Computed values

| Compound | Symmetry | Case | Theory | Remark | Result | experimental value |
|---|---|---|---|---|---|---|
| BaSb2F12 | P-1 | S on F's site, site 2i at 0.24 0.4 0.55 | HSE06 | further charges may be stable | trap level E_t − E_v (2+/3+) 2.21 eV; trap depth E_c − E_t (2+/3+) 5.17 eV; trap level E_t − E_v (+/2+) 2.29 eV; trap depth E_c − E_t (+/2+) 5.09 eV; trap level E_t − E_v (0/+) 3.80 eV; trap depth E_c − E_t (0/+) 3.59 eV | - |
| cubic Laves phase Ir2Sc | - | (100) facet, terminated by Sc over 2 Ir and, on the other side, terminated by 2 Ir over Sc | r²SCAN | - | mean surface energy γ 2.32 J m⁻²; isotropic part of the mean tensile surface stress 2.5 N/m | - |
| ZnTiB2O6 | P21/c | Al_Zn, under the most favorable growth conditions for the defect | r2SCAN with HSE06 band edges | further charges may be stable | defect formation energy E^f for a mid-gap Fermi level -1.28 eV | - |
| AuAsTe | P-1 | - | r2SCAN+rVV10 | - | stacking period per layer in the parent crystal 5.82 Å; nearest atom-pair distance across the interlayer gap 3.38 Å | - |
| Fe5Si | P-3m1 | (0001) facet, terminated by a half layer of Fe over Fe and Fe | r²SCAN | - | electron work function 4.03 eV | - |
| SnGeTe2 | Pm | Sn migration by the vacancy mechanism, charge: 2, path: the easiest | r2SCAN+rVV10 on a learned potential's paths | - | migration energy barrier 1.64 eV | - |
| alpha-tin(II) oxide | P4/nmm | F_O-Y_Sn associate | HSE06 | F_O–Y_Sn(0) has rearranged away from the named sites | pair binding energy (energy released on pairing) for F_O⁺ + Y_Sn⁺ + 2 e⁻ ⇌ (F_O-Y_Sn)⁰ 0.77 eV | - |
| Hf3O3N2 | Cm | V_N, position 2a, x/a = 0.82, y/b = 0, z/c = 0.06 | r2SCAN with HSE06 band edges | further charges may be stable | trap level E_t − E_v (2+/3+) 1.63 eV; trap depth E_c − E_t (2+/3+) 2.91 eV; trap level E_t − E_v (+/2+) 2.39 eV; trap depth E_c − E_t (+/2+) 2.16 eV; trap level E_t − E_v (0/+) 3.81 eV; trap depth E_c − E_t (0/+) 0.74 eV | - |
| α-quartz silicon(IV) oxide | - | P_Si-V_O associate | r²SCAN | the host may rearrange around P_Si–v_O(+2) | trap level E_t − E_v (+/2+) 0.45 eV | - |
| B1 manganous oxide | - | - | r2SCAN+U | - | mean atomic volume 10.9 Å^3/atom | volume = 10.99 Å³/atom (diffraction) |
| In4HgTe3 | Pmn21 | (001) facet, terminated by HgTe3 over 3 In and, on the other side, terminated by In over 3 In | r2SCAN+rVV10 | - | mean surface energy γ 0.37 J m⁻²; isotropic part of the mean tensile surface stress 0.4 N/m | - |
| ZnCdMg2S4 | I-42m | H_i, under the most favorable growth conditions for the defect | r2SCAN with HSE06 band edges | - | defect formation energy E^f for a mid-gap Fermi level 1.60 eV | - |
| double perovskite SmSr2SbO6 | - | N_O, Wyckoff position 4e at (0.27, 0.69, 0.04) | r2SCAN with HSE06 band edges | - | ZPL of the conduction-band-to-defect transition (initial charge state 0) 3.16 eV; Franck-Condon shift d_FC for capture of an electron by a center of charge 0 1.09 eV; mean phonon energy of the q → q − 1 electron-capture transition with q = 0 52 meV; lower bound on the HR factor for electron capture at charge 0 21.0; classical nonradiative multiphonon (NMP) barrier for electron capture in charge state 0 0.98 eV; photoluminescence peak energy for radiative recombination of a conduction-band electron with the defect in charge state 0 2.07 eV | - |
| bismuth diselenide (BiSe2) | C2/m | P_Se, Wyckoff site 4i, x = 0.39, y = 0, z = 0.93 | DD-RSH-CAM | - | trap level E_t − E_v (-/3+) 0.55 eV; trap depth E_c − E_t (-/3+) 0.51 eV | - |
| monoclinic zirconium oxide | P21/c | F_O-Hf_Zr associate | HSE06 | - | pair binding energy (energy released on pairing) for Fermi level at the host's own trapped hole's level 0.00 eV; pair binding energy (energy released on pairing) for Fermi level in the middle of the gap 0.00 eV; pair binding energy (energy released on pairing) for Fermi level at the conduction band minimum -0.02 eV; pair binding energy (energy released on pairing) for neutral defects -0.02 eV | - |
| BaSc2Si3O10 | P21/m | - | r²SCAN | - | ΔH_f -3.39 eV atom⁻¹ | - |
| Co6Ti2B | Fm-3m | (100) facet, terminated by a half layer of Co over 2 Ti and, on the other side, terminated by a half layer of Co over Co4B | r²SCAN | - | mean surface energy γ 2.88 J m⁻²; isotropic part of the mean tensile surface stress 1.8 N/m | - |
| MnFe2Ge | P4/mmm | (111) facet, terminated by MnFe2Ge over MnFe2Ge | r²SCAN | - | γ_surf 1.75 J m⁻² | - |
| Nb2Sr3O7 | I4/mmm | (103) facet, terminated by a half layer of O over Sr | r²SCAN | - | γ_surf 1.11 J m⁻² | - |
| Al2Cu2TeSe3 | C2 | V_Cu | DD-RSH-CAM | - | trap level E_t − E_v (-/0) 0.08 eV; trap depth E_c − E_t (-/0) 2.62 eV | - |
| silver fluorosulfonate (AgSO3F) | P21 | Cd_Ag, position 2a, x/a = 0.21, y/b = 0.53, z/c = 0.22 | HSE06 | - | trap level E_t − E_v (-/+) 3.52 eV; trap depth E_c − E_t (-/+) 0.87 eV | - |
| stibnite-type BiSbSe3 | - | Se_Sb, under the most favorable growth conditions for the defect | r2SCAN+rVV10 with HSE06 band edges | - | defect formation energy E^f for a mid-gap Fermi level 0.91 eV | - |
| rock-salt LaAs | Fm-3m | (110) surface, ending in LaAs over LaAs | r2SCAN+rVV10 | - | γ_surf 1.38 J m⁻² | - |
| SiAsTe3 | R-3 | Se_Te, under the most favorable growth conditions for the defect | r2SCAN+rVV10 with HSE06 band edges | - | defect formation energy E^f for a mid-gap Fermi level 0.33 eV | - |